DFT results

Q: What does HSEsol give for the Ni_{Ag} defect in LiAgCl2 (lithium silver chloride) (I41/amd) (1 out of 8) (remark: doubtful)?
A: The calculated widest band gap in the vicinity of the Fermi level is 1.903 eV.

Q: What does hybrid DFT (HSE06) give for the P_{Ge} defect (site 3 of 3) in ordered Ge0.25Si0.75 (P3m1) (1 out of 9)?
A: The calculated widest band gap in the vicinity of the Fermi level is 0.629 eV and the calculated HOMO-LUMO gap is 0.000 eV.

Task: estimate the PBE0 result for the P_{As}× defect (site 2 of 2) in In6P3As2Sb (P1) (24-atom simulation cell) (remark: doubtful).
Answer: calculated widest band gap in the vicinity of the Fermi level 0.928 eV and calculated HOMO-LUMO gap 0.928 eV

Q: What does hybrid DFT (HSE06) give for the As_{Se} defect in Mg3S2Se (P-3m1) (1 out of 4)?
A: The calculated widest band gap in the vicinity of the Fermi level is 1.841 eV and the calculated HOMO-LUMO gap is 0.000 eV.

Q: What does PBE0 give for W4S5Se3 (Pm)?
A: The calculated widest band gap in the vicinity of the Fermi level is 2.050 eV and the calculated HOMO-LUMO gap is 2.050 eV.

Task: estimate the DFT (PBE) result for LiSrTiH6 (F-43m).
Answer: calculated widest band gap in the vicinity of the Fermi level 1.562 eV and calculated HOMO-LUMO gap 0.000 eV

Task: estimate the DFT (PBEsol) result for the S_{N} defect (site 2 of 4) in GeSi2N4 (P21/m) (1 out of 16).
Answer: calculated widest band gap in the vicinity of the Fermi level 2.899 eV and calculated HOMO-LUMO gap 0.000 eV

Q: What does hybrid DFT (HSE06) give for cubic AlAs?
A: The calculated widest band gap in the vicinity of the Fermi level is 2.165 eV and the calculated HOMO-LUMO gap is 2.165 eV.
In the lab, AlAs (F-43m) shows a band gap of 2.17 eV (300 K, indirect).

Q: What does DFT (LDA) give for the Ag_{Mg} defect in antifluorite Mg2Ge (Fm-3m) (1 out of 32)?
A: The calculated widest band gap in the vicinity of the Fermi level is 0.213 eV and the calculated HOMO-LUMO gap is 0.000 eV.
In the lab, undoped Mg2Ge (Fm-3m) shows a band gap of 0.74 eV (extrapolated to 0 K).

Task: estimate the hybrid DFT (HSE06) result for GaAl5AsP5 (Pmm2).
Answer: calculated widest band gap in the vicinity of the Fermi level 2.180 eV and calculated HOMO-LUMO gap 2.180 eV

Task: estimate the r2SCAN+rVV10 result for TaSbV2O10 (P4).
Answer: calculated widest band gap in the vicinity of the Fermi level 1.938 eV and calculated HOMO-LUMO gap 1.938 eV

Task: estimate the MS2 result for SiGe (Pmm2).
Answer: calculated widest band gap in the vicinity of the Fermi level 0.708 eV and calculated HOMO-LUMO gap 0.708 eV
Experimentally, Si0.5Ge0.5 (alloy, amorphous) has an optical gap of 1.45 eV (film, hydrogenated a-Si,Ge:H, about 50 at.% Ge, glow discharge, Tauc plot).